{"compound": "CdGa4As4Se", "space_group": "R3m", "method": "DFT-r2SCAN", "bulk modulus [GPa]": 67}
{"compound": "Pd1 Rh1 Zr2", "space_group": "Amm2", "method": "DFT-r2SCAN", "bulk modulus [GPa]": 156}
{"compound": "Cu1 Mn4 O8", "space_group": "C2/m", "method": "r2SCAN+U", "bulk modulus [GPa]": 75}
{"compound": "Sn3Te3Se", "space_group": "P21/m", "method": "r2SCAN+rVV10", "bulk modulus [GPa]": 38}
{"compound": "Bi5 La9 O5", "space_group": "P4/n", "method": "r2SCAN+rVV10", "bulk modulus [GPa]": 69}
{"compound": "Se8 Ta3 W1", "space_group": "Cm", "method": "r2SCAN+rVV10", "bulk modulus [GPa]": 49}
{"compound": "Rh2 S3", "space_group": "R-3c", "method": "DFT-r2SCAN", "bulk modulus [GPa]": 154}
{"compound": "Ru4 Sn3 Zr1", "space_group": "I4/mmm", "method": "DFT-r2SCAN", "bulk modulus [GPa]": 200}
{"compound": "Cu1 Ni1 Te1", "space_group": "F-43m", "method": "DFT-r2SCAN", "bulk modulus [GPa]": 114}
{"compound": "Sr2Mg6Ga3", "space_group": "P-62m", "method": "DFT-r2SCAN", "bulk modulus [GPa]": 37}
{"compound": "Ag2SnTe3", "space_group": "Imm2", "method": "r2SCAN+rVV10", "bulk modulus [GPa]": 43}
{"compound": "Hf3C2N", "space_group": "P-3m1", "method": "DFT-r2SCAN", "bulk modulus [GPa]": 256}
{"compound": "S1 Sc2", "space_group": "P4/nmm", "method": "DFT-r2SCAN", "bulk modulus [GPa]": 79}
{"compound": "Co1 Mn1 Nb1", "space_group": "Imma", "method": "DFT-r2SCAN", "bulk modulus [GPa]": 178}
{"compound": "Ce1 In5 Ir1", "space_group": "P4/mmm", "method": "DFT-r2SCAN", "bulk modulus [GPa]": 78, "experiment": "bulk modulus 87.6 GPa (tetragonal HoCoGa5 type, powder, 295 K, high-pressure x-ray diffraction)"}
{"compound": "Cu1 Ga1 Rh2", "space_group": "P4/mmm", "method": "DFT-r2SCAN", "bulk modulus [GPa]": 215}
{"compound": "Ba2TiSe5", "space_group": "P21/c", "method": "r2SCAN+rVV10", "bulk modulus [GPa]": 39}
{"compound": "Br3 Np1", "space_group": "P6_3/m", "method": "r2SCAN+rVV10", "bulk modulus [GPa]": 36}
{"compound": "Nb2Mn3Sn", "space_group": "P63/mmc", "method": "DFT-r2SCAN", "bulk modulus [GPa]": 121}
{"compound": "Mg2MnTiN4", "space_group": "P2/m", "method": "DFT-r2SCAN", "bulk modulus [GPa]": 216}
{"compound": "Ag2 Ba1", "space_group": "P6/mmm", "method": "DFT-r2SCAN", "bulk modulus [GPa]": 37}
{"compound": "Ti2Be17", "space_group": "R-3m", "method": "DFT-r2SCAN", "bulk modulus [GPa]": 131}
{"compound": "Ir1 La2 P2 Pd1", "space_group": "P-6m2", "method": "DFT-r2SCAN", "bulk modulus [GPa]": 120}
{"compound": "NiPt6Zn5", "space_group": "Immm", "method": "DFT-r2SCAN", "bulk modulus [GPa]": 199}
{"compound": "ThOs4As12", "space_group": "Im-3", "method": "DFT-r2SCAN", "bulk modulus [GPa]": 149}
{"compound": "Ga2 Te2 Y7", "space_group": "Imm2", "method": "DFT-r2SCAN", "bulk modulus [GPa]": 61}
{"compound": "Al4 Au1 Pt1 Sr2", "space_group": "Amm2", "method": "DFT-r2SCAN", "bulk modulus [GPa]": 61}
{"compound": "Cs2 Ni1 O2", "space_group": "I4/mmm", "method": "r2SCAN+U+rVV10", "bulk modulus [GPa]": 29}
{"compound": "C6H6AgNO3S", "space_group": "P2_1/c", "method": "r2SCAN+rVV10", "bulk modulus [GPa]": 27}
{"compound": "Al5 Au7", "space_group": "C2/m", "method": "DFT-r2SCAN", "bulk modulus [GPa]": 100}
{"compound": "FeCo4", "space_group": "I4/m", "method": "DFT-r2SCAN", "bulk modulus [GPa]": 202}
{"compound": "Sr2MgGa3Ge4", "space_group": "P-4m2", "method": "DFT-r2SCAN", "bulk modulus [GPa]": 56}